Calculated properties

rhombohedral Al₂InN₃ [R3, #146] | Hartree-Fock | theoretical largest gap near EF: 10.74 eV | theoretical E_LUMO − E_HOMO: 10.74 eV
scheelite CaO₄W, Ca-site Mn, 1 out of 8 | HSE06 | theoretical largest gap near EF: 5.464 eV | theoretical E_LUMO − E_HOMO: 5.464 eV | total spin moment per cell: 5 μ_B | maximum spin magnetic moment on a single atom: 4.610 μ_B
KAgCl3 [C2/c], neutral Ag interstitial, 30-atom cell | vdW-DF | theoretical largest gap near EF: 2.752 eV | theoretical E_LUMO − E_HOMO: 0.000 eV
SnSi13 [Imm2] | r²SCAN | theoretical largest gap near EF: 0.343 eV | theoretical E_LUMO − E_HOMO: 0.343 eV
CsLiHgTe2 [I-4m2], Zn substituting for Li, 1 in 5 | HSE06 | theoretical largest gap near EF: 1.230 eV | theoretical E_LUMO − E_HOMO: 0.000 eV
monoclinic ordered WS₁.₄Se₀.₆ [Cm, #8] | r2SCAN0 | theoretical largest gap near EF: 2.350 eV | theoretical E_LUMO − E_HOMO: 2.350 eV [experiment: WS1.4Se0.6 (alloy, P63/mmc): optical gap = 1.81 eV (1 layer, micro-photoluminescence peak)]
monoclinic IInTe [C2/m, #12] | rVV10 | theoretical largest gap near EF: 0.817 eV | theoretical E_LUMO − E_HOMO: 0.817 eV
trigonal Cs₂H₆Si [P3̄m1, #164] | HSE06 | theoretical largest gap near EF: 3.253 eV | theoretical E_LUMO − E_HOMO: 3.253 eV
tetragonal ordered Sn₀.₂Si₀.₈ [I4̄m2, #119] | HSE06 | theoretical largest gap near EF: 0.571 eV | theoretical E_LUMO − E_HOMO: 0.571 eV
Al6P3AsSb2 [Pm], neutral P-on-Al antisite (site 5 of 6), 24-atom cell | HSE06 | theoretical largest gap near EF: 0.274 eV | theoretical E_LUMO − E_HOMO: 0.274 eV
monoclinic AlIn₃P₃Sb [Pm, #6], neutral Sb self-interstitial, 32-atom host supercell | MGGAC | theoretical largest gap near EF: 0.346 eV | theoretical E_LUMO − E_HOMO: 0.346 eV
orthorhombic F₅KZr [Immm, #71], neutral O interstitial, 28-atom host supercell | PBEsol (remark: doubtful) | theoretical largest gap near EF: 3.474 eV | theoretical E_LUMO − E_HOMO: 3.474 eV
orthorhombic N₃WY [Pmc2₁, #26] | r²SCAN | theoretical largest gap near EF: 1.910 eV | theoretical E_LUMO − E_HOMO: 1.910 eV
MgHgTe2 [I-42d] | HSE06 | theoretical largest gap near EF: 1.592 eV | theoretical E_LUMO − E_HOMO: 1.592 eV
MgO [Ibam], N substituting for O (site 1 of 3), 1 in 24 | HSE06 (remark: doubtful) | theoretical largest gap near EF: 2.554 eV [experiment: undoped MgO (Fm-3m): band gap = 7.6 eV]
orthorhombic O₄Sc₂Sr [Cmcm, #63], Sc-site Lu, 1 out of 12 | HSE06 | theoretical largest gap near EF: 4.496 eV | theoretical E_LUMO − E_HOMO: 4.496 eV
zinc-blende CdS | HISS | theoretical largest gap near EF: 2.569 eV | theoretical E_LUMO − E_HOMO: 2.569 eV [experiment: band gap = 2.42 eV (sphalerite, 298 K)]
tetragonal Al₂CO [P4̄m2, #115], neutral O vacancy, 32-atom host supercell | DD-RSH-CAM | theoretical largest gap near EF: 2.273 eV | theoretical E_LUMO − E_HOMO: 2.273 eV
GeSi3 [P-4m2] | HSE06 | theoretical largest gap near EF: 1.071 eV | theoretical E_LUMO − E_HOMO: 1.071 eV
CuAlCl4 [I-4], Zn substituting for Cu, 20% Zn | PBEsol | theoretical largest gap near EF: 1.254 eV | theoretical E_LUMO − E_HOMO: 0.334 eV [experiment: undoped CuAlCl4 (P-42c): optical gap = 4.3 eV (powder, diffuse reflectance edge)]
GaAl3As4 [P3m1], neutral Al vacancy (site 1 of 6), 64-atom cell | HSE06 (remark: doubtful: the moment doesn't fit the electron count, so bands are partly filled on this k-mesh) | theoretical largest gap near EF: 0.896 eV | theoretical E_LUMO − E_HOMO: 0.000 eV | total spin moment per cell: 1.5 μ_B | maximum spin magnetic moment on a single atom: 0.287 μ_B [experiment: undoped Ga0.25Al0.75As (alloy, F-43m): band gap = 2.0 eV (300 K, indirect, Schottky barrier photoresponse)]
Mg4SnSiO8 [P3m1], neutral Mg vacancy (site 2 of 2), 42-atom cell | HISS | theoretical largest gap near EF: 3.157 eV | theoretical E_LUMO − E_HOMO: 0.681 eV | total spin moment per cell: 2 μ_B | maximum spin magnetic moment on a single atom: 0.582 μ_B
hexagonal HgRb₆S₄ [P6₃mc, #186] | PBE0-1/3 | theoretical largest gap near EF: 3.741 eV | theoretical E_LUMO − E_HOMO: 3.741 eV
Be4FeSi [F-43m], Ru substituting for Fe, 1 in 8 | DD-RSH-CAM | theoretical largest gap near EF: 0.956 eV | theoretical E_LUMO − E_HOMO: 0.956 eV